Computed values

## trigonal Ge2As2Te5 [P-3m1, no. 164], -1.5% uniaxial strain along [11-20]
vdW-DF-cx results
theoretical minimum direct band gap: 0.290 eV

## rhombohedral RbNaLiAs [R3m, no. 160]
hybrid DFT (HSE06) results
theoretical minimum direct band gap: 0.486 eV

## BaCaGe4S10 [P1]
RS-DDH results
theoretical minimum direct band gap: 1.769 eV

## monoclinic HfZrS4 [P2/m, no. 10], -3% uniaxial strain along [010]
r2SCAN+rVV10 results
theoretical minimum direct band gap: 1.024 eV

## rhombohedral MgPb5ZnTe7 [R3m, no. 160], on the lattice of MgCd5ZnTe7
hybrid DFT (HSE06) results
theoretical minimum direct band gap: 0.973 eV

## tetragonal LiZnP [P4/nmm, no. 129]
hybrid DFT (HSE06) results
theoretical minimum direct band gap: 1.941 eV

## Cs3K2AuSb2 [R-3m], +1.2% biaxial strain in the (0001) plane
TASK results
theoretical minimum direct band gap: 2.469 eV

## AgAlS2 [P3m1], -2.4% biaxial strain in the (11-20) plane, other dimensions held
hybrid DFT (HSE06) results
theoretical minimum direct band gap: 3.233 eV
E_strain: 14.80 meV/atom
average in-plane stress (tensile positive): -5.641 GPa
measured: unstrained AgAlS2 (I-42d): band gap = 3.13 eV (single crystal, room-temperature gap)

## triclinic RbLi2BiBr3Cl3 [P1, no. 1], -1% biaxial strain in the (100) plane
evGW0@r2SCAN results
theoretical minimum direct band gap: 6.040 eV

## ZrRu2Si [Fm-3m]
LAK results
theoretical minimum direct band gap: 0.619 eV

## monoclinic AgTaO3 [C2/m, no. 12], +1.6% biaxial strain in the (010) plane, other dimensions held
HISS results
theoretical minimum direct band gap: 3.921 eV

## t-LaNbO4, +1.5% uniaxial strain along [001]
hybrid DFT (HSE06) results
theoretical minimum direct band gap: 5.869 eV
measured: unstrained LaNbO4 (monoclinic fergusonite, C2/c): band gap = 4.35 eV (powder, UV-vis diffuse reflectance)

## rhombohedral In4AlAsP4 [R3m, no. 160]
DFT (r2SCAN) results
theoretical minimum direct band gap: 0.961 eV

## tetragonal SiC [P42/mnm, no. 136], -1% uniaxial strain along [100]
r2SCAN+D4 results
theoretical minimum direct band gap: 3.224 eV
measured: unstrained SiC (3C, F-43m): smallest direct gap = 6.0 eV (298 K)

## CoBr3 [C2/m], on the lattice of RhBr3
rVV10 results
theoretical minimum direct band gap: 0.765 eV

## hexagonal MoTe2 [P-6m2, no. 187]
hybrid DFT (HSE06) results
theoretical minimum direct band gap: 1.504 eV
measured: MoTe2 (P63/mmc): smallest direct gap = 1.03 eV (room-temperature photoluminescence)